Benchmark for C7H7IN2O3 (P-1)

### Volume
| source | value | notes |
|---|---|---|
| r2SCAN+rVV10 | 10.8 Å³/atom | calculated |
| lab | 11.29 Å³/atom | 120 K, diffraction |